Computed values

## Al2GaP2As in Imm2, orthorhombic
PBE+D3(BJ) results
remark: doubtful: it includes the strain energy of another functional's geometry
formation energy: -0.47 eV/atom

## NiCoSi4 in R-3m, rhombohedral, under biaxial strain of +2% in the (10-10) plane, other dimensions fixed
DFT (PBEsol) results
mean distance to the nearest neighbour: 2.306 Å
shortest distance from Co to its first shell of neighbours: 2.281 Å
longest distance from Co to its first shell of neighbours: 2.355 Å

## LaY3O6 in R3, R3 order with 50% unlike pairs
MACE-MPA-0 (machine-learned potential) results
volume: 15.6 Å³/atom

## ordered Hg0.25Mg0.75S0.5Se0.5 in Cmm2, orthorhombic
DFT (PBEsol) results
density: 4.126 g/cm³
mean distance to the nearest neighbour: 2.497 Å
lattice constant a: 8.258 Å
lattice constant b: 8.274 Å
lattice constant c: 5.838 Å
mean distance from the Hg site to its 4 nearest neighbours: 2.608 Å

## W2O3S3 in Cmm2, orthorhombic, P = 4 GPa
r2SCAN meta-GGA results
volume: 19.9 Å³/atom

## ordered Mg2Ge0.5Si0.5O4 in P3m1, trigonal, uniaxial strain ε = -0.8% along [0001]
GLLB-SC results
hole mass (harmonic mean over directions): 5.247 m_e

## Nb2Se8I in I422
PET-OMat-S (machine-learned potential) results
shear modulus (Hill average): 5.77 GPa
Young's modulus (Hill average): 15.35 GPa
elastic constant C11: 17.93 GPa
elastic constant C12: 11.12 GPa
elastic constant C13: 4.73 GPa
elastic constant C33: 73.81 GPa

## ZrGe3O8 in P2/m, monoclinic
DFT (PBE) results
density: 5.719 g/cm³
mean distance to the nearest neighbour: 1.942 Å
lattice constant a: 4.586 Å
lattice constant b: 3.002 Å
lattice constant c: 9.219 Å
β of the conventional cell: 90.35 °

## CoNiSi in F-43m
DFT (PBE) results
formation energy: -0.05 eV/atom

## ZnMg2O3 in Immm, orthorhombic
r2SCAN meta-GGA results
calculated band gap: 3.59 eV

## W5Mo2C7 in Cm
PET-OMAD-S (machine-learned potential) results
formation energy: -0.23 eV/atom

## CdCO3 in R-3c, on the lattice of MgCO3
PW91 results
hole mass (harmonic mean over directions): 1.421 m_e

## Eu2Co12Si7 in P-6
PBE+U results
largest spin moment on one atom: 6.640 μB

## 1T-TiSe2 in P-3m1, trigonal, -0.5% biaxial strain parallel to (0001)
PBE+D3(BJ) results
remark: without LO-TO splitting
highest zone-center phonon: 316 cm-1

## ordered Ge0.5Si2.5N4 in I-4, tetragonal, +4.5% biaxial strain parallel to (100)
GFN1-xTB (tight binding) results
volume: 11.1 Å³/atom

## CsCl-type FeTi
DFT (PBE) results
remark: doubtful
density of states within about 0.2 eV of the Fermi level: 0.272 states/eV per atom

## Zn2BiBr in R3m
r2SCAN+D4+SOC results
density of states within about 0.2 eV of the Fermi level: 0.087 states/eV per atom

## TiMoSi2 in P-6m2, hexagonal
SCAN results
formation energy: -0.34 eV/atom

## ordered W0.5Mo0.5Si2 in C2/m, monoclinic, +1.5% biaxial strain parallel to (001)
MACE-MPA-0 (machine-learned potential) results
energy relative to the unstrained cell: 10.50 meV/atom
mean in-plane stress, positive in tension: 8.128 GPa

## CdCaGeP2 in P6_3mc, hexagonal
r2SCAN meta-GGA results
bulk modulus: 56 GPa

## ordered Mg0.5Zn0.5O in P3m1, trigonal
r2SCAN meta-GGA results
remark: without LO-TO splitting
highest zone-center phonon: 669 cm-1

## α-cristobalite SiO2
non-SCC DFTB (tight binding) results
volume: 13.5 Å³/atom
expt.: volume 14.11 Å³/atom (10 K, diffraction)

## Ni4AgCuSn2 in R-3m
DFT (PBEsol) results
lattice constant a: 4.233 Å
lattice constant c: 20.85 Å
density: 9.910 g/cm³
mean distance to the nearest neighbour: 2.533 Å

## NiAs-type MoN in P63/mmc
DFT (PBEsol) results
volume: 9.8 Å³/atom
expt.: MoN (P63mc): volume 10.01 Å³/atom (diffraction)

## Li2BrCl in P4/mmm
PET-MAD-S 1.6+D3(BJ) (machine-learned potential) results
volume: 18.1 Å³/atom

## tetragonal rutile SnO2, under biaxial strain of +1.6% in the (001) plane, other dimensions fixed
HSE06@PBE results
calculated smallest direct gap: 2.530 eV
expt.: unstrained SnO2 (P42/mnm): band gap 3.6 eV (300 K, optical)

## NiMnB2P2 in Pm, monoclinic, -1.2% biaxial strain parallel to (010)
DFT (PBEsol) results
volume: 10.4 Å³/atom

## TiZr3O8 in Pmm2
r2SCAN+D3(BJ) results
remark: doubtful: it includes the strain energy of another functional's geometry
formation energy: -3.60 eV/atom

## cubic BaZrO3 in Pm-3m, at 8 GPa, started as P4mm
HSE06@PBE results
calculated band gap: 5.14 eV
expt.: BaZrO3 (Pm-3m) at ambient pressure: band gap 5.02 eV (powder, diffuse reflectance)

## PbHfBa2O6 in P4/mmm, tetragonal, under uniaxial strain of +4.5% in the [100] direction, other dimensions fixed
DFT (PBE) results
mean distance to the nearest neighbour: 2.307 Å
shortest distance from Hf to its first shell of neighbours: 2.064 Å
longest distance from Hf to its first shell of neighbours: 2.232 Å

## Fe2RuBiO6 in R3, rhombohedral
DFT (PBEsol) results
remark: not the ground state; doubtful: the run may have ended in a false, metastable or unconverged electronic or spin state
volume: 11.1 Å³/atom

## BiVLi2O6 in R3, rhombohedral
GW (G₀W₀@PBE) results
calculated smallest direct gap: 2.331 eV